Computed values

1. cuprous aluminum chloride in Cmmm, orthorhombic: PET-OMat-S (machine-learned potential) (remark: doubtful: it relaxed to a cell whose proportions differ from the given one's by over 8%) atomic volume 23.0 A^3/atom; vs experiment: CuAlCl4 (Pna21): volume 25.06 Å³/atom (293 K, diffraction)
2. CaRu2P2 in I4/mmm, on the lattice of CaFe2P2: PBE calculated energy gap 0.00 eV
3. Cs2Zn2Cl3Br3 in P-6m2, hexagonal, -1.2% biaxial strain in the (10-10) plane: PBE effective mass of electrons 0.37 m_0
4. rutile-type CaBr2 in P42/mnm: PBE average high-frequency dielectric constant 3.198, orientationally averaged refractive index in the long-wavelength limit 1.788, extraordinary minus ordinary refractive index 0.027